Calculated properties

Within HSEsol, Ca4AsBr5 [C2/m] is found to have a calculated bandgap energy of 2.62 eV. PbTa2O5F2 [Fmm2] was studied in r²SCAN+rVV10, where its calculated bandgap energy equals 2.91 eV. La2Cr2O3S2 [I4/mmm] was studied in r2SCAN, where its calculated bandgap energy equals 0.00 eV. SbBr4Cl [Cmcm] was studied in HSE06, where its calculated bandgap energy equals 1.60 eV. Cu3TaS4 [P-43m] was studied in HSE06, where its calculated bandgap energy equals 1.48 eV. When Cu3TaS4 (P-43m) is measured, the band gap is 2.75 eV (sulvanite). Within DD-r²SCANH with spin-orbit coupling, Sr2(HSO4)2(SO4) [C2/c] is found to have a calculated bandgap energy of 10.30 eV. Within HSE06, RbPbGaO4 [I-4] is found to have a calculated bandgap energy of 2.98 eV. Within PBE, LiCo6Ge6 [P6/mmm] is found to have a calculated bandgap energy of 0.00 eV. Ca3ReN3 [P6_3/m] was studied in HSE06, where its calculated bandgap energy equals 0.00 eV. Li2SrCa2O4 [R-3m] was studied in an optimally tuned hybrid with spin-orbit coupling, where its calculated bandgap energy equals 6.23 eV. Within DD-r²SCANH with spin-orbit coupling, arsenolite (As4O6) [Fd-3m] is found to have a calculated bandgap energy of 6.86 eV. In experiments on it, the band gap is 4.0 eV (senarmontite type). Within HSE06, KNaPd [Pnma] is found to have a calculated bandgap energy of 0.29 eV. ordered HgI0.5Br0.5 [I4mm] was studied in HSE06, where its calculated bandgap energy equals 2.54 eV. Rb2MoO4 [R3m] was studied in r²SCANh, where its calculated bandgap energy equals 5.62 eV. NiRuO2(OH)2 [Fdd2] was studied in r²SCAN+U, where its calculated bandgap energy equals 0.43 eV. Within r2SCAN, Cs2PtH4 [I4/mmm] is found to have a calculated bandgap energy of 2.79 eV. K2Cu2ThS4 [C2/m] was studied in HSE06, where its calculated bandgap energy equals 1.90 eV. As measured, it has a band gap of 2.17 eV (optical measurement). Within r2SCAN, Cs2AgMnCl5 [Pmn21] is found to have a calculated bandgap energy of 2.71 eV. Within r2SCAN, CaPr2S4 [I-42d] (remark: 4f levels left out) is found to have a calculated bandgap energy of 2.43 eV. Ac2AlMoO6 [Fm-3m] was studied in r2SCAN, where its calculated bandgap energy equals 1.27 eV. Within r²SCAN+U, Li2Fe3Te2O12 [R-3] is found to have a calculated bandgap energy of 0.27 eV. Within r2SCAN, CaNi3P6 [Pmma] is found to have a calculated bandgap energy of 0.00 eV. Within HSE06, MgB2O4 [I-4] is found to have a calculated bandgap energy of 8.60 eV. Within HSE06, vacancy-ordered double perovskite Cs2TiI6 is found to have a calculated bandgap energy of 1.78 eV. Measurements on it find a band gap of 1.02 eV.